DFT results

According to PBEsol, Al2GaIn4P7 [R3m] (-2% uniaxial strain along [0001]) has a strain averaged over the two transverse directions of 0.479 %. At the PET-MAD-S 1.6+D3(BJ) (machine-learned potential) level, indium monosulfide [P-6m2] (on the lattice of InSe) shows a lowest optical phonon frequency at Γ (imaginary shown as negative) of 12.25 cm-1. According to r2SCAN, NbMoRu6 [P4/mmm] (+3% biaxial strain in the (001) plane) has a cell length a of 3.969 Å, a c of 7.458 Å, a calculated density of 11.24 g/cm^3, an average nearest-neighbor distance of 2.707 Å, a shortest Ru–neighbor distance in the first coordination shell of 2.691 Å and a longest Ru–X distance (X = first-shell neighbor) of 2.806 Å. According to r2SCAN+rVV10, SnTe4W [P-6m2] (+1.5% biaxial strain in the (0001) plane) has an electronic density of states near the Fermi level (within about 0.2 eV) of 0.351 states/eV per atom. According to revTPSS, GeTi [F-43m] has a computed energy gap of 0.15 eV. According to LDA, GaSeTeTl [P-6m2] (remark: doubtful) has a VRH shear modulus G of 14.52 GPa, a Hill-averaged Young's modulus of 37.68 GPa, a c11 of 64.45 GPa, a c12 of 23.81 GPa, a c13 of 15.87 GPa and a c33 of 45.23 GPa. According to r2SCAN+D3(BJ), HgPbS2 [R3m] has an atomic volume of 23.4 Å³ per atom. According to r2SCAN, Sb2Hf2O7 [Fd-3m] has a computed lowest direct bandgap of 2.570 eV. According to RPBE, AgLi3Ni3O8 [R-3m] (at 15 GPa) has an electronic density of states near the Fermi level (within about 0.4 eV) of 0.500 states/eV per atom, a spin polarization near the Fermi level of 54.28 % and a maximum site-projected spin moment of 0.614 μ_B. At the PBE+D3(BJ) level, MoSTe [R3m] shows a cell length a of 3.328 Å, a c of 19.13 Å, a calculated density of 6.942 g/cm^3 and an average nearest-neighbor distance of 2.516 Å. At the PBE level, Mg2Pt [Fm-3m] shows a bulk modulus K of 70 GPa. According to PET-MAD-S 1.6 (machine-learned potential), GeO4W [Cmmm] (remark: without LO-TO splitting) has a highest-frequency Γ mode without LO–TO splitting of 790 cm-1. At the PBEsol level, CrN2Nb [P4/mmm] (-3% uniaxial strain along [100]) shows a net spin moment of 0.57 μB/atom. Experimentally, S (amorphous, glassy) has a Poisson's ratio of 0.379 (273 K). According to LDA, sulfur [P3121] (remark: doubtful: it relaxed to a cell whose proportions differ from the given one's by over 8%) has a c44 of 39.28 GPa and an isotropic Poisson ratio (VRH) of 0.282. At the r2SCAN level, NbB2 [P6/mmm] (on the lattice of ZrB2) (remark: without LO-TO splitting) shows a highest-frequency Γ mode without LO–TO splitting of 702 cm-1. At the PBEsol level, O6SnSrTi2 [Fm-3m] shows an electron effective mass of 0.58 mₑ. At the PBEsol level, C2SiTi [P3m1] (remark: doubtful) shows a hole effective mass (harmonic mean over directions) of 1.319 mₑ. According to LDA, GeO2Pd [R-3m] (+2.4% biaxial strain in the (0001) plane) has a computed energy gap of 0.00 eV. According to optB88-vdW, CHf2N [Pmmn] (-2.4% biaxial strain in the (100) plane) has an electronic density of states near the Fermi level (within about 0.2 eV) of 0.199 states/eV per atom, an elastic strain energy of 27.03 meV per atom and an average in-plane normal stress (+ tensile, − compressive) of -15.10 GPa. At the PBE level, Hf3O8W [P-4m2] shows an atomic volume of 11.0 Å³ per atom. According to r2SCAN, FeN2V [P-4m2] has an electronic density of states near the Fermi level (within about 0.2 eV) of 0.696 states/eV per atom, a Fermi velocity averaged over the Fermi surface of 2.453 10⁵ m/s, a spin polarization near the Fermi level of -28.53 % and a maximum site-projected spin moment of 2.468 μ_B. According to SevenNet-0 (machine-learned potential), SnOHCl [Pmm2] has an E_form of -1.04 eV per atom. At the PBEsol level, a sheet of NiBr2 (-1% uniaxial strain in its plane, at right angles to a shortest lattice vector) shows an ionization potential (IP) of 5.70 eV. According to PBEsol, Ni3O4Zn [R-3m] (-1% biaxial strain in the (0001) plane) has a net spin moment of 0.00 μB/atom. Experiment gives ZrC (Fm-3m) a volume of 12.98 Å³/atom (298 K, diffraction). At the PW91 level, rock-salt zirconium carbide shows an atomic volume of 13.0 Å³ per atom. At the PBE+D3(BJ) level, BiSe3 [R3m] shows an E_form of 0.06 eV per atom. According to PBE+D3(BJ), MoS3TeV [P3m1] (+2.4% biaxial strain in the (0001) plane) (remark: doubtful: the average over energy may be far from the value at the Fermi level itself, and can even change the other way) has an electronic density of states near the Fermi level (within about 0.2 eV) of 0.401 states/eV per atom and a spin polarization near the Fermi level of -60.64 %. According to LDA (VWN), niobium nitride [P63mc] has an electronic density of states near the Fermi level (within about 0.2 eV) of 0.297 states/eV per atom and a Fermi velocity averaged over the Fermi surface of 3.136 10⁵ m/s. At the WC level, a sheet of Ge2SSe (+2.4% biaxial strain in its plane) shows a computed lowest direct bandgap of 1.476 eV. According to PBE, zirconium molybdate [C2/c] (+1.5% biaxial strain in the (010) plane) has a longest O–X distance (X = first-shell neighbor) of 2.469 Å and a strain along the (010) plane normal of -1.827 %. At the PBEsol level, D03 Fe3Ga [Fm-3m] (at 5 GPa) shows a computed energy gap of 0.00 eV. According to PBE+D3, ClMg2P [R3m] has a c33 of 33.16 GPa and a c44 of 10.81 GPa.